Computed values

SevenNet-l3i5 (machine-learned potential) gives rutile MoO2 in P42/mnm (+1.2% shear strain between [110] and [001]) a lowest optical phonon frequency at Γ (imaginary shown as negative) of 123.6 cm-1.

r²SCAN+D4 gives diindium trioxide (In2O3) in C2/m (uniaxial [100] strain of -3%) a cell volume per atom of 12.1 Å³/atom. Experimentally, unstrained In2O3 (R-3c) has a volume of 12.61 Å³/atom (diffraction).

r2SCAN meta-GGA gives RhPt2Sn in P4/mmm a cell volume per atom of 15.8 Å³/atom.

r2SCAN meta-GGA predicts that Cs2KLa3TeSe5 in Cm has a formation energy per atom of -2.03 eV/atom.

r2SCAN meta-GGA predicts that zinc telluride (ZnTe) in F-43m (shear strain of +1.5% between the [001] and [110] directions) has a strain energy per atom of 0.700 meV atom⁻¹ and a τ of 0.505 GPa.

r²SCAN+SOC gives Heusler LuPd2Sn a calculated electronic band gap of 0.00 eV. Experimentally, it has a band gap of 0 eV (BiF3 type, a metal, no gap).

r2SCAN meta-GGA gives Ga3In2P4Sb in Cm an average distance from the P site to its 4 nearest neighbors of 2.454 Å.

HSE06 hybrid DFT gives Ir2Cu3Al3 in P-62m a calculated electronic band gap of 0.00 eV.